First-principles data

CrP4 (No. 15)
functional: vdW-DF-cx
ΔHf: -0.35 eV/atom

α-MnAs (P63/mmc)
functional: MACE-MPA-0 (a learned potential that was trained on PBE), at its own relaxed structure and not DFT's
ΔHf: -0.24 eV/atom
expt.: formation enthalpy -14 kcal/mol (298 K)

Heusler Ni2TiIn
functional: rVV10
ΔHf: -0.32 eV/atom
expt.: formation enthalpy -114 kJ/mol (by high-temperature direct reaction calorimetry)

Tl6SI4 (No. 128)
functional: vdW-DF2
ΔHf: -0.70 eV/atom
expt.: formation enthalpy -595 kJ/mol (at 298 K, by electromotive force measurements)

P2Se5 (No. 14)
functional: revTPSS
ΔHf: -0.03 eV/atom

rock-salt NbC (No. 225)
functional: rVV10
ΔHf: -0.47 eV/atom
expt.: formation enthalpy -138.1 kJ/mol (cubic, 298 K)

L12 FePd3
functional: r2SCANh
ΔHf: -0.23 eV/atom
expt.: formation enthalpy -63.99 kJ/mol, or -0.1658 eV/atom (high-temperature direct synthesis calorimetry)

rock-salt RbF
functional: BLYP
ΔHf: -2.75 eV/atom
expt.: formation enthalpy -133.23 kcal/mol (298 K)

InN
functional: optB86b-vdW
ΔHf: -0.02 eV/atom
expt.: formation enthalpy -17 kJ/mol

matlockite-type SrClF
functional: RPBE
ΔHf: -3.14 eV/atom

GdNi (No. 63)
functional: DFT (PBE)
ΔHf: -0.41 eV/atom
expt.: formation enthalpy -60 kJ/mol, or -0.31 eV per atom (by direct synthesis calorimetry)

LiYF4 (I41/a)
functional: r2SCAN+rVV10
ΔHf: -4.09 eV/atom